intermetallic Hf3Ni (Cmcm, #63) | PET-OMat-S (machine-learned potential) | mean atomic volume 19.2 Å³/atom
Nb3SnS5Se3 (P3m1, #156), under 2 GPa pressure | r²SCAN | average DOS within approximately ±0.4 eV of the Fermi level 0.475 states/eV per atom
Ru6Cd5P (Immm), at 20 GPa | PBEsol | average DOS within approximately ±0.4 eV of the Fermi level 1.028 states/eV per atom | largest atomic spin magnetic moment 0.000 Bohr magnetons
PtBi (P63/mmc), on the lattice of PtSb | TM | average DOS within approximately ±0.2 eV of the Fermi level 0.441 states/eV per atom
KAsS3 (Immm, #71) | r²SCAN | effective mass of electrons 0.85 m_0
Se (R-3m, #166), under 1.5 GPa pressure | SCAN+rVV10 | mean atomic volume 24.6 Å³/atom [experimental value: Se (P21/c) at ambient pressure: volume = 30.28 Å³/atom (diffraction)]
La2NiPtGa4Al8 (I4/mmm) | PET-OMat-S (machine-learned potential) | polycrystalline shear modulus in the Voigt-Reuss-Hill approximation 47.88 GPa | Young's modulus E in the Hill approximation 120.8 GPa | C11 146.5 GPa | C12 52.44 GPa | C13 59.38 GPa | C33 124.6 GPa
Na2LiAu3C6 (R32) | LAK | calculated minimum direct band gap 2.162 eV
Ba2YNbO6 (Fm-3m), -0.5% uniaxial strain along [111] | LDA (remark: doubtful) | effective mass of electrons 0.64 m_0
intermetallic HfTi3Co2Au2 (Cm, #8), under 10 GPa pressure | r²SCAN | cell parameter a 10.69 Å | unit-cell parameter b 8.442 Å | cell parameter along the c axis 5.982 Å | density 11.61 g/cm3 | average nearest-neighbour interatomic distance 2.440 Å | smallest first-neighbour distance of gold 2.634 Å
intermetallic PdPtTi2 (Pm, #6) | PBEsol | formation energy -0.77 eV per atom
MgZrZn (P4/nmm) | r²SCAN+rVV10 | average DOS within approximately ±0.2 eV of the Fermi level 0.513 states/eV per atom
CaZn7O12 (Im-3) | optPBE-vdW | average DOS within approximately ±0.4 eV of the Fermi level 0.961 states/eV per atom
intermetallic Ni5AuIn2 (I4/mmm, #139) | HISS (remark: doubtful) | C33 154.4 GPa | C44 74.16 GPa | Voigt-Reuss-Hill Poisson ratio ν_VRH 0.311 | longitudinal sound velocity v_l (polycrystalline) 4.176 km s⁻¹ | v_t (polycrystal) 2.189 km s⁻¹ | Debye characteristic temperature from elastic data 296.1 K
lanthanum scandium gallium oxide La2ScGaO6 (C2/m, #12), lattice fixed to that of La2ScAlO6 | GW (G0W0@r²SCAN) | calculated minimum direct band gap 5.888 eV
V2CSb (P63/mmc, #194) | PBEsol | mean atomic volume 13.2 Å³/atom
Bi2CF2 (P-3m1, #164) | SevenNet-0 (machine-learned potential) | formation energy -0.59 eV per atom
V3WSi2C6 (P3m1), P3m1 order with 0% unlike pairs | rMS-RPBEl (remark: doubtful: the average over energy may be far from the value at the Fermi level itself, and can even change the other way) | average DOS within approximately ±0.4 eV of the Fermi level 0.458 states/eV per atom
Hf4InC2Sb (P-6m2, #187), under 2.5 GPa pressure | r²SCAN | mean atomic volume 17.1 Å³/atom
hafnium zirconium molybdenum nitride Hf2ZrMo3N6 (P-62m, #189) | LDA | mean atomic volume 10.6 Å³/atom
intermetallic CaScIn6 (P4/mmm, #123) | TPSS (remark: doubtful: it includes the strain energy of another functional's geometry) | formation energy -0.34 eV per atom
LiIBr2 (R-3m, #166) | HSE06 | calculated minimum direct band gap 1.959 eV | harmonic mean of the directional hole effective masses 1.078 m_0
Co5Ni7 (C2/m) | PBEsol | spin polarization near E_F -65.81 % | largest atomic spin magnetic moment 1.737 Bohr magnetons
ruthenium palladium silicide RuPdSi (P4/nmm, #129) | PBEsol | average DOS within approximately ±0.2 eV of the Fermi level 1.097 states/eV per atom | C11 236.0 GPa | C12 122.0 GPa | C13 205.6 GPa | C33 285.3 GPa | C44 -13.52 GPa
intermetallic Nb5MoCo4 (P4/mmm, #123) | PBEsol | calculated E_g 0.00 eV
Li2Al (Cmcm), on the lattice of Ti2Al | r²SCAN (remark: doubtful: a control may not isolate what it is meant to, or may not be quite as described) | average DOS within approximately ±0.2 eV of the Fermi level 0.338 states/eV per atom
zinc-blende GaN (F-43m, #216) | GLLB-SC | harmonic mean of the directional hole effective masses 0.406 m_0 [experimental value: GaN (hexagonal, P63mc): hole mass = 0.8 m_e (300 K)]
LuOI (P4/nmm, #129) | mBEEF | calculated minimum direct band gap 4.289 eV
C3H3ClN2O3 (P21/m, #11) | HSE06+D3(BJ) | calculated minimum direct band gap 4.303 eV | harmonic mean of the directional hole effective masses 3.213 m_0
WTa3Te8 (P-6m2), at 4 GPa | r²SCAN+rVV10 | relative volume change -8.446 %
intermetallic LaPdCuZn (R3m, #160) | PBEsol | mean atomic volume 19.4 Å³/atom
Ag3AuIn8 (I4122) | r²SCAN | ΔE relative to the P422 configuration -0.158 meV atom⁻¹